Q: What does PBE+D2 give for a Sn-for-In substitution (Sn(In)) in InAl2P3 (space group Cm) (on 1 of 6 sublattice sites)?
A: The theoretical largest energy gap near the Fermi level is 1.077 eV and the theoretical E_gap (HOMO-LUMO) is 0.000 eV.

Task: estimate the vdW-DF2 result for a Si-for-Ga substitution (Si(Ga)) (site 1 of 3) in Ga3Al2As5 (space group Cm) (on 1 of 9 sublattice sites).
Answer: theoretical largest energy gap near the Fermi level 0.421 eV and theoretical E_gap (HOMO-LUMO) 0.000 eV
In the lab, Al0.40Ga0.60As (alloy, F-43m) shows a band gap of 1.92 eV (film, 296 K, band-edge photoluminescence peak energy, composition by AES).

Q: What does DFT-r2SCAN give for a Sn-for-As substitution (Sn(As)) in Ga3AsSb2 (space group I-4m2) (on 1 of 5 sublattice sites)?
A: The theoretical largest energy gap near the Fermi level is 0.210 eV and the theoretical E_gap (HOMO-LUMO) is 0.000 eV.

Task: estimate the optB88-vdW result for a neutral Sb vacancy defect (Vac(Sb)) (next to 6 Se) in Sb2Se2Te (space group R3m) (cell size N_atoms = 35).
Answer: theoretical largest energy gap near the Fermi level 0.451 eV and theoretical E_gap (HOMO-LUMO) 0.000 eV

Task: estimate the DFT-HSE06 result for K4ZnP2 (space group R-3m).
Answer: theoretical largest energy gap near the Fermi level 1.641 eV and theoretical E_gap (HOMO-LUMO) 1.641 eV

Q: What does DFT-HSE06 give for a Rb-for-Cs substitution (Rb(Cs)) (12-fold site) in cesium monosilicide (space group I41/acd) (on 1 of 16 sublattice sites)?
A: The theoretical largest energy gap near the Fermi level is 1.655 eV and the theoretical E_gap (HOMO-LUMO) is 1.655 eV.

Task: estimate the DFT-PBEsol result for a neutral Hf vacancy in anatase HfO2 (space group I41/amd) (30-atom cell).
Answer: theoretical largest energy gap near the Fermi level 4.027 eV and theoretical E_gap (HOMO-LUMO) 0.224 eV
As measured, undoped HfO2 (monoclinic, P21/c) has a band gap of 5.7 eV.

Task: estimate the HSE03 result for a sheet of HfSSe (under +2.4% of biaxial strain in its plane).
Answer: theoretical largest energy gap near the Fermi level 1.625 eV and theoretical E_gap (HOMO-LUMO) 1.625 eV

Q: What does r2SCAN0 give for CdZnO2 (space group R3m)?
A: The theoretical largest energy gap near the Fermi level is 2.293 eV and the theoretical E_gap (HOMO-LUMO) is 2.293 eV.

Task: estimate the RPBE result for MgZn3S4 (space group Pmm2) (with +3% equibiaxial strain applied parallel to (001)).
Answer: theoretical largest energy gap near the Fermi level 2.345 eV and theoretical E_gap (HOMO-LUMO) 2.345 eV
When Zn0.75Mg0.25S (alloy, P63mc) is measured, the band gap is 3.95 eV (film, 300 K, optical transmission).

Q: What does DFT (LDA) give for Al2InP2As (space group Cm)?
A: The theoretical largest energy gap near the Fermi level is 1.212 eV and the theoretical E_gap (HOMO-LUMO) is 1.212 eV.

Q: What does HSE06@PBE give for MgZn2S2Se (space group P3m1) (with +1.5% equibiaxial strain parallel to (0001) in the ordered crystal's frame)?
A: The theoretical largest energy gap near the Fermi level is 2.573 eV and the theoretical E_gap (HOMO-LUMO) is 2.573 eV.